First-principles data

- ZrNbSi2 (space group P21/m): r2SCAN volume 16.4 A^3/atom
- Ni3V2O8 (space group P-1): PBEsol (remark: without LO-TO splitting) highest Γ-point phonon frequency 893 1/cm; vs measured: Ni3V2O8 (orthorhombic Kagome-staircase, Cmce): highest zone-centre phonon 885 cm⁻¹ (powder, 300 K, FTIR transmission)
- V$_2$BiLuO$_8$ (space group I-4): r2SCAN calculated smallest direct gap 2.713 eV
- LaPtGe (space group P63/mmc): MS1 (remark: doubtful: it includes the strain energy of another functional's geometry) ΔH$_f$ -1.14 eV/atom
- TiPbO$_3$ (space group R3m): r2SCAN low-frequency dielectric constant 177.6; vs measured: TiPbO3 (tetragonal perovskite, P4mm): static permittivity 200 (298 K)
- MgGeN$_2$ (space group R3m): MGGAC conduction-band effective mass 0.19 m_0
- SrCaAsI (space group R3m): PBEsol mean long-wavelength refractive index 2.533
- TiGeO4 (space group I-4m2): PBEsol orientationally averaged effective hole mass (harmonic average) 1.776 m_0
- Pd$_3$Na$_2$O$_4$ (space group Immm), uniaxial strain ε = +2% along [001]: BLYP calculated smallest direct gap 0.191 eV
- InHg$_2$AgSe$_3$S (space group Cm): r2SCAN ΔH$_f$ -0.40 eV/atom
- CaO2 (space group Cmcm): HSE06 lattice parameter along the a axis 4.603 Å, cell length b 8.133 Å, unit-cell edge length c 4.584 Å, theoretical density 2.790 g/cm3, average nearest-neighbour interatomic distance 1.781 Å; vs measured: CaO2 (I4/mmm): density 3.23 g/cm³
- MoSe8TiW2 (space group Pmm2, No. 25), strained +2.25% in shear between [010] and [100]: GFN1-xTB (tight binding) (remark: doubtful: it relaxed to a cell whose proportions differ from the given one's by over 8%; without LO-TO splitting) highest Γ-point phonon frequency 301 1/cm
- IrLaPoO$_6$ (space group P312): r2SCAN (remark: without LO-TO splitting) highest Γ-point phonon frequency 661 1/cm
- rhombohedral GeTe: PET-OMAD-S (machine-learned potential) average κ$_L$ at 300 K 5.691 W/(m·K), lattice thermal conductivity perpendicular to the c axis at 300 K 5.799 W/(m·K), lattice thermal conductivity in the c direction at 300 K 5.475 W/(m·K), average lattice thermal conductivity of the isotopically pure crystal at 300 K 5.837 W/(m·K); vs measured: thermal conductivity 3 W/(m K) (1e+21 carriers per cm³, 300 K, lattice part, pristine, p-type), thermal conductivity 2.04 W/(m K) (lattice part)
- Cs$_2$H$_4$AsP (space group Imm2): LDA conduction-band effective mass 0.49 m_0
- SnTiZn$_2$O$_6$ (space group R3): r2SCAN average electronic part of the relative permittivity 4.831, mean long-wavelength refractive index 2.198, birefringence (n$_e$ − n$_o$) -0.165
- SnGaCu (space group F-43m): r2SCAN ΔH$_f$ 0.01 eV/atom
- Zn$_6$S$_3$Se$_2$Te (space group P-4m2): r2SCAN conduction-band effective mass 0.16 m_0
- InLaAg2 (space group Fm-3m): SCAN+rVV10 calculated E$_{gap}$ 0.00 eV
- ZnSn$_2$PbS$_4$ (space group Cm), (100) in-plane biaxial strain of +1.5%: r²SCAN+SOC volume 26.1 A^3/atom
- L12 FePt3 (space group Pm-3m), -0.8% biaxial strain in the (001) plane: PBEsol (remark: not the ground state) calculated E$_{gap}$ 0.00 eV
- Hf6Nb2WIn3 (space group Cmmm): PBEsol bulk modulus B$_0$ 125 GPa
- CdCa$_2$SeO$_6$ (space group R3), with the lattice vectors of Ca$_2$CdTeO$_6$: r²SCAN+D3(BJ)-ATM lowest optical phonon frequency at Γ (imaginary shown as negative) 108.8 1/cm, average electronic part of the relative permittivity 4.207, mean long-wavelength refractive index 2.051
- CrAs2 (space group C2/m), +1.5% uniaxial strain along [001]: PBEsol calculated E$_{gap}$ 0.00 eV